{"compound": "face-centered cubic barium metal", "system": "(111) slab, 7.1 Å thick film", "method": "r2SCAN", "work function [eV]": 2.3, "observed": "Ba (phase not stated): work function 2.52 eV (mean of literature values, surface cleanliness less certain)"}
{"compound": "CoNi2Si6", "space_group": "No. 71", "system": "(001) slab, 17.0 Å thick film", "method": "RPBE", "work function [eV]": 4.6}
{"compound": "platinum digermanide", "space_group": "No. 58", "system": "(001) slab, 4.4 Å thick film", "method": "PBEsol", "work function [eV]": 4.8}
{"compound": "HfVSe4", "space_group": "P2/m", "system": "sheet, 1 layer", "method": "PBEsol", "work function [eV]": 5.4}
{"compound": "CsCl-type SiCo", "system": "(110) slab, 17.7 Å thick film", "method": "r2SCAN", "remark": "doubtful", "work function [eV]": 4.8, "observed": "SiCo (P213): work function 4.87 eV (polycrystal)"}
{"compound": "ZrTiGe2", "space_group": "No. 38", "system": "(010) slab, 7.7 Å thick film", "method": "LDA", "work function [eV]": 3.9}
{"compound": "ZrLiSiAs", "space_group": "P4/nmm", "system": "(100) surface, 3.6 Å film", "method": "PBEsol", "work function [eV]": 4.4}
{"compound": "Hf2ZrCN2", "space_group": "No. 44", "system": "(010) slab, 9.1 Å thick film", "method": "PBE", "work function [eV]": 2.4}
{"compound": "alpha-elemental iron", "system": "(001) slab, 5.7 Å thick film", "method": "PBE", "work function [eV]": 4.0, "observed": "work function 4.67 eV ((001) face)"}
{"compound": "GeBiSbSe4", "system": "two-dimensional crystal", "method": "LDA", "remark": "doubtful", "work function [eV]": 5.6}
{"compound": "tantalum disilicide", "system": "(0001)-oriented film, about 9 Å thick, with tin in place of the outermost silicon", "method": "optB86b-vdW", "work function [eV]": 4.3}
{"compound": "PtNiAl3", "space_group": "No. 156", "system": "(11-20) slab, 8.2 Å thick film", "method": "WC", "work function [eV]": 4.6}
{"compound": "PtNiGeSi", "space_group": "No. 11", "system": "(010) slab, 3.5 Å thick film", "method": "PBE", "work function [eV]": 4.3}
{"compound": "B2 TiOs", "system": "(110) slab, 13.0 Å thick film", "method": "PBE", "work function [eV]": 4.6}
{"compound": "TaNb3", "space_group": "No. 225", "system": "(110) slab, 7.0 Å thick film", "method": "PBE", "work function [eV]": 4.6}
{"compound": "Ru2GeSi", "space_group": "No. 4", "system": "(100) slab, 9.6 Å thick film", "method": "PBEsol", "work function [eV]": 4.7}
{"compound": "SnSi2", "space_group": "I41/amd", "system": "(110) surface, 7.0 Å film", "method": "r2SCAN", "work function [eV]": 4.3}
{"compound": "rock-salt TaC", "space_group": "Fm-3m", "system": "(001) surface, 13.4 Å film", "method": "PBE", "work function [eV]": 3.6, "observed": "work function 4.3 eV ((001) face, experiment quoted from Aizawa)"}
{"compound": "W2MoCrN4", "space_group": "No. 8", "system": "(010) slab, 4.2 Å thick film", "method": "PBE", "work function [eV]": 4.0}
{"compound": "cubic titanium dihydride", "system": "(110) slab, 9.3 Å thick film", "method": "PBEsol", "work function [eV]": 3.2}
{"compound": "AlB2P2As", "space_group": "No. 44", "system": "(010) slab, 3.4 Å thick film", "method": "PBEsol", "work function [eV]": 4.1}
{"compound": "HfTiSi2", "space_group": "No. 26", "system": "(010) slab, 10.3 Å thick film", "method": "r2SCAN+SOC", "work function [eV]": 4.0}
{"compound": "NbMoS4", "system": "two-dimensional crystal", "method": "PBE", "work function [eV]": 6.0}
{"compound": "orthorhombic iron tetraboride", "system": "(010) slab, 10.5 Å thick film", "method": "r2SCAN+rVV10", "remark": "doubtful: the cells may be in different spin or electronic states, so their differences needn't come from the stated change", "work function [eV]": 5.9}